[HSEsol] tetragonal intermetallic TaRh2Al (P4/mmm, No. 123): volume = 14 Å³ per atom
[HISS+SOC] Cd4Zn2Se5Te (P3m1), at 0.5 GPa: volume = 27 Å³ per atom
[r2SCAN] Mg2V2Zr (I4/mmm) (remark: not the ground state; doubtful): volume = 18 Å³ per atom
[CAM-B3LYP] chalcopyrite AgTlSe2, -0.75% biaxial strain in the (100) plane: volume = 29 Å³ per atom [expt.: unstrained AgTlSe2 (P-31m): volume = 28.01 Å³/atom (diffraction)]
[rVV10] orthorhombic YAt3 (Cmcm, No. 63): volume = 40 Å³ per atom
[PBEsol] hexagonal intermetallic RuRh (P-6m2, No. 187): volume = 13 Å³ per atom
[r²SCAN+SOC] orthorhombic intermetallic Nb2Pd3 (Immm, No. 71), +3% uniaxial strain along [010]: volume = 16 Å³ per atom
[PBEsol] hexagonal intermetallic K2NaBi (P6_3/mmc, No. 194), -1% biaxial strain in the (0001) plane: volume = 38 Å³ per atom
[HSE06+D3(BJ)] orthorhombic silicon monosulfide (Cmc2_1, No. 36), +3% biaxial strain in the (010) plane: volume = 22 Å³ per atom
[PET-OMat-S (machine-learned potential)] tetragonal Li2PbGeSe4 (I-42m, No. 121): volume = 25 Å³ per atom
[HSE12s] wolframite-type nickel molybdate (P2/c, No. 13), -1% biaxial strain in the (010) plane (remark: not the ground state): volume = 10 Å³ per atom
[r2SCAN] rhombohedral HfCoNiSi3 (hafnium cobalt nickel silicide) (R3m, No. 160), +1% biaxial strain in the (0001) plane: volume = 15 Å³ per atom
[SG4] NbPt2 (Fd-3m): volume = 16 Å³ per atom [expt.: NbPt2 (Immm): volume = 15.60 Å³/atom (diffraction)]
[r2SCAN] FrAgCu2Se2 (C2/m), +2% biaxial strain in the (010) plane: volume = 33 Å³ per atom
[N12] monoclinic intermetallic Nb8Ni3Ru (C2/m, No. 12), -3% biaxial strain in the (001) plane: volume = 15 Å³ per atom
[rev-vdW-DF2] orthorhombic boron nitride (Fmm2, No. 42), -1% biaxial strain in the (010) plane: volume = 9 Å³ per atom [expt.: unstrained BN (F-43m): volume = 5.91 Å³/atom (diffraction)]
[r²SCAN+D4] tetragonal Al4CN2O (I-42m, No. 121): volume = 11 Å³ per atom
[PBEsol] rhombohedral Pb3CdSnS5 (lead cadmium tin sulfide) (R3m, No. 160), -1% uniaxial strain along [0001]: volume = 24 Å³ per atom
[r²SCAN+SOC] monoclinic Sr6SSe3Te2 (C2/m, No. 12): volume = 33 Å³ per atom
[PET-OMat-S (machine-learned potential)] monoclinic lutetium titanate (C2/m, No. 12), +1.5% uniaxial strain along [001]: volume = 14 Å³ per atom
[rSCAN] cubic intermetallic Li2PdGa (F-43m, No. 216): volume = 14 Å³ per atom
[r2SCAN] BaGaAlSe4 (P4/nbm): volume = 29 Å³ per atom
[PBEsol] trigonal InGa2Al3N6 (indium gallium aluminum nitride) (P3m1, No. 156): volume = 12 Å³ per atom
[HSE06] orthorhombic InGa3As4 (indium gallium arsenide) (Pmm2, No. 25), -1% biaxial strain in the (010) plane: volume = 24 Å³ per atom
[r2SCAN] monoclinic Cu2SiS3 (Cc), -1.5% biaxial strain in the (001) plane: volume = 17 Å³ per atom
[r2SCAN] V2TaSn (Cmcm): volume = 16 Å³ per atom
[LDA] tetragonal cadmium indate (P-42m, No. 111): volume = 17 Å³ per atom [expt.: CdIn2O4 (Fd-3m): volume = 13.75 Å³/atom (diffraction)]
[MACE-MPA-0 (machine-learned potential)] orthorhombic BaScAuTe3 (barium scandium gold telluride) (Cmcm, No. 63): volume = 31 Å³ per atom
[r2SCAN] monoclinic Na2LaBiTe4 (sodium lanthanum bismuth telluride) (P2/m, No. 10): volume = 34 Å³ per atom
[r2SCAN] rhombohedral Sc2InAl2N5 (scandium indium aluminum nitride) (R-3m, No. 166), at 8 GPa: volume = 10 Å³ per atom
[r2SCAN] greenockite (cadmium(II) sulfide), at 6 GPa: volume = 23 Å³ per atom [expt.: CdS (P63mc) at ambient pressure: volume = 25.12 Å³/atom (diffraction)]
[PBEsol] Al3GaO6 (Pc), -1% uniaxial strain along [010]: volume = 9 Å³ per atom